Computed values

According to DFT-LDA, monoclinic GeK4P4S12 (space group C2/c) has a calculated min. direct gap of 1.94 eV. At the HSE06+D3 level, AlGdO3 perovskite (space group Pnma) shows a calculated min. direct gap of 6.87 eV. As measured, it has an optical gap of 7.08 eV (host exciton energy). According to SCAN, orthorhombic Ba3GeS5 (space group Pnma) has a calculated min. direct gap of 2.55 eV. As measured, it has a band gap of 3.0 eV (orthorhombic, single crystal). According to vdW-DF2, CdCl2-type I2Ni has a calculated min. direct gap of 0.67 eV. Experimentally, I2Ni (P-3m1) has a band gap of 1.76 eV (film, 2 layers, 2 K, scanning tunnelling spectroscopy). According to G0W0@HSE06, MnPS3 (space group C2/m) (on the r2SCAN+rVV10 structure) has a calculated min. direct gap of 3.80 eV. When it is measured, the band gap is 3.0 eV. At the G0W0@r²SCAN level, monoclinic H3NaO6Se2 (space group P21/c) (structure from r2SCAN relaxation) shows a calculated min. direct gap of 7.49 eV. In the lab, H3NaO6Se2 (P21/c) shows an optical gap of 4.95 eV (α, single crystal, 293 K, optical absorption edge). According to HSE06, corrected for spin-orbit coupling, orthorhombic I (space group Cmce) has a calculated min. direct gap of 1.96 eV. In experiments on it, the band gap is 1.35 eV (electrical and photoconductivity measurements). At the PBE+U level, inverse spinel CoGa2O4 (space group Imma) shows a calculated min. direct gap of 1.01 eV.